Calculated properties

| compound | symmetry | case | method | remark | result | measured |
|---|---|---|---|---|---|---|
| AgCuAl3 | P3m1 | (11-20) surface, 8.5 Å film | PET-MAD-S 1.6 (machine-learned potential) | - | surface energy 1.02 J/m2 | - |
| InAlSeTe | P3m1 | - | rev-vdW-DF2 | - | lattice constant a 4.056 Å; lattice constant c 17.12 Å | - |
| (110)-oriented gallium tantalate surface | I41/amd | slab thickness = 4.5 Å | GGA-PBEsol | - | ionization potential 8.01 eV | - |
| (100)-oriented monoclinic GaAlO3 surface | - | slab thickness = 11.8 Å | HSE06@PBE | - | calculated band gap 5.08 eV | GaAlO3 (alloy, R-3c): band gap = 6.45 eV (film, XPS energy-loss onset) |
| (001)-oriented MnP-type palladium monosilicide surface | Pnma | slab thickness = 9.1 Å | SevenNet-0 (machine-learned potential) | - | surface energy 1.12 J/m2 | - |
| GaAlPSb | P3m1 | - | r²SCAN | doubtful: it includes the strain energy of another functional's geometry | formation energy -0.31 eV/atom | - |
| iron(III) bromide | R-3 | V_Fe^{0}, biaxially strained by -2.4% in the (0001) plane, supercell of 32 atoms, iron-rich | MACE-MPA-0 (machine-learned potential) | doubtful: it includes the strain energy of another functional's geometry | formation energy 2.07 eV | - |
| (110)-oriented bcc potassium surface | - | slab thickness = 3.7 Å | r²SCAN | doubtful: it includes the strain energy of another functional's geometry | surface energy 0.12 J/m2 | K (bcc, Im-3m): mean surface energy = 0.149 J/m² |
| Cs3HF2 | Immm | - | HSE06@PBE | - | calculated band gap 4.39 eV | - |
| MoSSe | P-6m2 | P_S, 25% P doping | rVV10 | doubtful | net spin moment of the cell 0.093 μB; largest spin moment on one atom 0.063 μB | - |
| (110)-oriented tetragonal zircon BVO surface | I41/amd | slab thickness = 10.3 Å | PW91 | - | calculated band gap 2.37 eV | - |
| LaY2ScO6 | R3 | neutral Sc-on-Y antisite (site 2 of 2), 40-atom cell | GGA-PBE | - | mean outward shift of the defect site's first shell of neighbours -0.094 Å; largest shift of a host atom 0.131 Å | - |